DFT results

Calculations on 2H-S2Ta with r2SCAN+D4 (remark: the magnetic order is undecided) yield a max. atomic moment of 0.31 μ_B, a saturation magnetic polarisation J_s of 0.13 T, a magnitude of the spin polarization at the Fermi level of 48 % and an energy advantage of parallel spin alignment over the best alternative arrangement of 2 meV per magnetic atom.

With r2SCANh, we obtain for rhombohedral BaO6Pb2Te in R3, No. 146 a V/N of 15.9 Å3/atom.

With GGA-PBE, we obtain for tetragonal Co2Si2Th in I4/mmm, No. 139 a ΔH_f of -0.80 eV per atom.

With diffusion Monte Carlo on cohesion (with LDA's fixed nodes), we obtain for rhombohedral As3Mg4Na in R-3m, No. 166 an atomisation energy per atom calculated with diffusion QMC of 2.76 eV per atom.

With r2SCAN meta-GGA, we obtain for NaHSe in Cc a K_0 of 12 GPa.

Calculations on orthorhombic F7RbSc2 in Cmmm, No. 65 with r2SCAN+rVV10 yield a ρ of 3.63 g cm⁻³, an energy relative to competing phases of -12 meV per atom and an E_coh of 5.65 eV per atom.

With r2SCAN meta-GGA, we obtain for Na3As-type Li3P a V/N of 14.6 Å3/atom. In experiments on Li3P (P63/mmc), the volume is 14.63 Å³/atom (167 K, diffraction).

With r2SCAN meta-GGA, we obtain for orthorhombic Np2Pt3Si4 in Amm2, No. 38 a max. atomic moment of 3.75 μ_B, a saturation magnetic polarisation J_s of 0.00 T and a magnitude of the spin polarization at the Fermi level of 0.0 %.

With r2SCAN+U, we obtain for rhombohedral Al3FeO6 in R3, No. 146 a modulus of elasticity in shear of 138.9 GPa and a tensile modulus of 350 GPa.

With HSE06 hybrid DFT, we obtain for hexagonal AgC in P-6m2, No. 187 a computed band gap of 1.51 eV.

With r2SCAN+rVV10, we obtain for rhombohedral AgBO4Si in R-3m, No. 166 a ΔH_f of -2.22 eV per atom.

With r2SCAN+U, we obtain for rhombohedral AcCoO3 in R-3c, No. 167 a ΔH_f of -2.54 eV per atom.